Calculated properties

## Mg2VRh4Al (#227)
r²SCAN results
formation enthalpy: -0.70 eV per atom

## La3AsTe3 (I4132)
r²SCAN+rVV10 results
magnetic moment per atom: 0.00 Bohr magnetons per atom

## Ba3Sc2Cu6In2O5 (#25)
GGA-PBEsol results
crystallographic density Dx: 6.52 g/cc
energy above the convex hull of competing phases: 77 meV atom⁻¹
density of states at the Fermi level: 0.21 per eV per atom

## Ba2ScGaSnO3 (#129)
r²SCAN results
energy above the convex hull of competing phases: 16 meV atom⁻¹
density of states at the Fermi level: 0.06 per eV per atom

## Ti3Ni12Al (#229)
r²SCAN results
r.m.s. velocity on the Fermi surface: 2.40 10⁵ m/s
a-axis plasma frequency: 2.53 eV
ωp,b: 2.53 eV
c-axis plasma frequency: 2.53 eV

## CuHgZnScTe4 (#82), (102) slab
r²SCAN results
surface energy σ: 0.26 J/m2

## vanadyl molybdate (VMoO5) (#62)
r²SCAN results
volume per atom: 13.3 Å^3/atom
measured: VMoO5 (P4/n): volume 13.30 Å³/atom (diffraction)

## Fe5AlB4 (#47)
r²SCAN results
bulk elastic modulus: 219 GPa